We ran PBEsol on tetragonal YbSnWO6 (space group P4mm, no. 99) and found that its cell volume per atom is 13.4 Å^3/atom.

We ran PBE on rhombohedral C3Si5 (space group R3m, no. 160) and found that its volumetric mass density is 2.920 g cm⁻³, its mean NN distance is 1.892 Å, its lattice parameter a is 3.177 Å, its c is 34.45 Å and its mean C-site bond distance (CN = 4) is 1.886 Å.

When a sheet of In6TeS5 is calculated with PBEsol (remark: doubtful), the reciprocal of the direction-averaged inverse hole effective mass is 3.470 m_e.

We ran MACE-MPA-0 (machine-learned potential) on tetragonal Fe2Pt3Ni3 (space group P4mm, no. 99) and found that its cell volume per atom is 13.2 Å^3/atom.

When orthorhombic Fe3Mn2Si3 (space group Ibam, no. 72) is calculated with PBE, the cell volume per atom is 11.6 Å^3/atom.

We ran revPBE on monoclinic HfO2 (space group P21/c) and found that its computed lowest direct band-gap energy E_dir is 4.232 eV. In experiments on HfO2 (P21/c), the smallest direct gap is 5.61 eV (monoclinic, powder, 300 K, diffuse reflectance).

We ran PET-OMat-S+D3(BJ) (machine-learned potential) on tetragonal Ba2ZrTiO6 (space group P4/mmm, no. 123) (at 4 gigapascals) and found that its cell volume per atom is 13.6 Å^3/atom.

We ran r²SCAN on trigonal In2NP (space group P3m1, no. 156) (remark: without LO-TO splitting) and found that its highest phonon wavenumber at q = 0 (without LO–TO splitting) is 497 cm⁻¹.

We ran PBE+D3(BJ) on rhombohedral PbCdI4 (space group R-3m, no. 166) and found that its cell volume per atom is 38.4 Å^3/atom.

When ideal β-cristobalite silica (+1.2% axial strain in the [111] direction) is calculated with PET-OMAD-S+D3(BJ) (machine-learned potential), the lowest optical phonon frequency at Γ (imaginary shown as negative) is -99.63 cm⁻¹.

We ran PBE on monoclinic Ca2VTeO6 (space group C2/m, no. 12) and found that its heat of formation is -2.19 eV/atom.

We ran CHGNet 0.3.0 (machine-learned potential) on rutile MgF2 (space group P42/mnm) (+1.6% biaxial strain in the (001) plane, other dimensions held) and found that its strain energy per atom is 3.009 meV per atom and its direction-averaged in-plane stress σip (positive for tension) is 2.574 GPa.